Sc6AsS4 (Cmcm) by r2SCAN -> computed band gap 0.0 eV
C4H5N3O2 (P1), pressurized to 1.5 GPa by HSE06+D3(BJ) -> computed band gap 3.4 eV
CsNaMnCl4Br2 (I-4m2) by TASK -> computed band gap 0.8 eV
Ti5Al2C3 MAX phase, +2% uniaxial strain parallel to [11-20] by HSE06 -> computed band gap 0.0 eV
Ti-Mn-Fe compound Ti4Mn3Fe (P4/mmm), +1% isotropic strain within the (100) plane by r2SCAN-L -> computed band gap 0.0 eV
B20 RuGe (P213), +1.5% uniaxial strain along [001], other dimensions held by HSE06 (remark: doubtful) -> computed band gap 0.5 eV [experiment: unstrained RuGe (B20 cubic, P213): band gap 0.15 eV (ceramic, electrical resistivity)]
Au2ClF3 (C2) by r2SCAN+D3(BJ) (remark: doubtful: the gap is so narrow that the bands may be crossed or inverted) -> computed band gap 0.0 eV
ZnSnSeTe (P3m1) by TASK (remark: doubtful: the gap is so narrow that the bands may be crossed or inverted) -> computed band gap 0.1 eV
Na2Li2MgZnTe4 (Cm), +2.4% uniaxial strain parallel to [010] by PBE0 -> computed band gap 2.6 eV
Ti-Co-Al compound Ti2CoAl5 (P4/mmm), pressurized to 1.5 GPa by PBEsol+DMFT -> computed band gap 0.0 eV
Nb2Sn3Ge (niobium tin germanide) (Fdd2), uniaxial strain ∥ [001]: +2.4%, transverse dimensions constant by HSE06 -> computed band gap 0.0 eV
ScBi2SeS3Cl (Cm), +0.75% isotropic strain within the (001) plane by HSE06 -> computed band gap 2.5 eV